First-principles data

NiWP2 (nickel tungsten phosphide) [#194] / SOGGA / atomic volume: 13.1 Å³/atom
Sb3GaP4 [#156] / r2SCAN / atomic volume: 31.1 Å³/atom
rutile-type IrO2 / HSE06 / atomic volume: 10.4 Å³/atom [experiment: volume 10.68 Å³/atom (diffraction)]
gamma-NaAlO2 / PBEsol / atomic volume: 12.6 Å³/atom
SiGeO4 [#119] / PBEsol+D3(BJ) / atomic volume: 9.6 Å³/atom
Ga5AsSb4 [#8] / HSE06 / atomic volume: 27.7 Å³/atom
In2Al2SbAs3 [#8] / HSE06 / atomic volume: 27.0 Å³/atom
CuIn3P2S2 [#115] / PBEsol / atomic volume: 23.0 Å³/atom